rSCAN gives a free-standing 2D crystal of InSe (indium selenide) (R3m, no. 160) (3 ML) an E_vac − E_CBM of 4.60 eV. When InSe (layered, R3m) is measured, the electron affinity is 4.45 eV (few layers). LDA gives a free-standing 2D crystal of GeCr2SiTe6 (R3, no. 146) (2 ML) an E_vac − E_CBM of 4.93 eV. HSE06 gives a Te-for-Cl substitution in a sheet of ScCl3 (scandium chloride) (on 1 of 24 sublattice sites) (remark: doubtful) an E_vac − E_CBM of 5.25 eV. PBE gives BaSiN2(001) (Cmce, no. 64) (thickness t = 7.7 Å) an E_vac − E_CBM of 1.36 eV.